Simulation summary

AsSe (arsenic monoselenide) in No. 36, 4.5 GPa
functional: DFT-LDA
volume: 19.8 Å³ per atom
experiment: AsSe (P21/c) at ambient pressure: volume = 26.61 Å³/atom (diffraction)

ordered Zn0.5Cd0.5S0.25Se0.75 in No. 113
functional: SevenNet-0+D3(BJ) (machine-learned potential)
volume: 24.7 Å³ per atom